{"compound": "Sn4MgBa3O12", "space_group": "Pmm2", "method": "GGA-PBEsol", "cell volume per atom [A^3/atom]": 13.9}
{"compound": "cassiterite (SnO2)", "system": "-1% uniaxial deformation along [100]", "method": "rigid-ion Morse (force field)", "cell volume per atom [A^3/atom]": 11.9, "measured": "unstrained SnO2 (P42/mnm): volume 11.92 Å³/atom (diffraction)"}
{"compound": "GeSi5N8", "space_group": "Pm", "method": "GGA-PBEsol", "cell volume per atom [A^3/atom]": 10.9}
{"compound": "Al2Cu3Pt3", "space_group": "R-3m", "method": "PET-OMat-S (machine-learned potential)", "cell volume per atom [A^3/atom]": 13.9}
{"compound": "Ba2TiSnO6", "space_group": "P4/mmm", "method": "SevenNet-l3i5+D3(BJ) (machine-learned potential)", "cell volume per atom [A^3/atom]": 13.6}
{"compound": "SnMnCu2Te4", "space_group": "I-42m", "system": "at p = 4 GPa", "method": "GGA-PBEsol", "cell volume per atom [A^3/atom]": 26.3}
{"compound": "Pd2IrCo2Si5", "space_group": "P4mm", "system": "at p = 6 GPa", "method": "r²SCAN", "cell volume per atom [A^3/atom]": 12.1}
{"compound": "GaAs", "space_group": "R-3m", "method": "GFN1-xTB (tight binding)", "cell volume per atom [A^3/atom]": 25.5, "measured": "GaAs (F-43m): volume 22.59 Å³/atom (diffraction)"}
{"compound": "L12 Co3Ta", "space_group": "Pm-3m", "system": "-1.5% equibiaxial strain in (110)", "method": "optB88-vdW", "cell volume per atom [A^3/atom]": 11.7, "measured": "unstrained Co3Ta (Pm-3m): volume 12.36 Å³/atom (diffraction)"}
{"compound": "ordered In0.5Al0.5BN2", "space_group": "P3m1", "method": "GGA-PBE", "cell volume per atom [A^3/atom]": 9.4}
{"compound": "Ta2O5", "space_group": "C2/m", "system": "-1% equibiaxial strain in (001)", "method": "LDA", "cell volume per atom [A^3/atom]": 13.0, "measured": "unstrained Ta2O5 (Pmmm): volume 12.73 Å³/atom (diffraction)"}
{"compound": "CrNiCu2F7", "space_group": "Imma", "method": "PBE+U", "cell volume per atom [A^3/atom]": 12.5}
{"compound": "In3Ga3AsSb5", "space_group": "Cm", "method": "GGA-PBE", "cell volume per atom [A^3/atom]": 32.0}
{"compound": "ordered Sn0.5Ge0.5O2", "space_group": "P2_1/c", "method": "rigid-ion Morse (force field)", "cell volume per atom [A^3/atom]": 10.6}
{"compound": "rocksalt ZrN", "space_group": "Fm-3m", "method": "r²SCAN", "cell volume per atom [A^3/atom]": 12.1, "measured": "volume 11.99 Å³/atom (diffraction)"}
{"compound": "Heusler Co2MnSi", "space_group": "Fm-3m", "method": "GGA-PBE", "cell volume per atom [A^3/atom]": 11.2, "measured": "volume 11.09 Å³/atom (diffraction)"}
{"compound": "GaInNAs", "space_group": "P3m1", "system": "-1.2% uniaxial deformation along [11-20]", "method": "MACE-MPA-0 (machine-learned potential)", "cell volume per atom [A^3/atom]": 19.7}
{"compound": "Sc3GaO6", "space_group": "R3", "method": "r²SCAN", "cell volume per atom [A^3/atom]": 11.2}
{"compound": "BiTiBaNaO6", "space_group": "F-43m", "system": "+1% uniaxial deformation along [001]", "method": "GGA-PBEsol", "cell volume per atom [A^3/atom]": 13.5}
{"compound": "TiBi", "space_group": "P63/mmc", "method": "GGA-PBEsol", "cell volume per atom [A^3/atom]": 23.1}
{"compound": "Sb8Te9", "space_group": "R-3m", "system": "+2% uniaxial strain along [11-20]", "method": "revPBE+D3(BJ)", "cell volume per atom [A^3/atom]": 30.9, "measured": "unstrained Sb8Te9 (R-3m): volume 31.85 Å³/atom (293 K, diffraction)"}
{"compound": "ZnMo3Ta3Ge", "space_group": "R3", "method": "PET-OMAD-S (machine-learned potential)", "cell volume per atom [A^3/atom]": 15.7}
{"compound": "ScYSi2O7", "space_group": "C2", "system": "+2.4% equibiaxial strain in (001)", "method": "PET-MAD-S 1.6 (machine-learned potential)", "cell volume per atom [A^3/atom]": 12.4}
{"compound": "Al9WTi2", "space_group": "P4/mmm", "system": "-2.4% uniaxial deformation along [001]", "method": "GGA-PBEsol", "cell volume per atom [A^3/atom]": 15.2}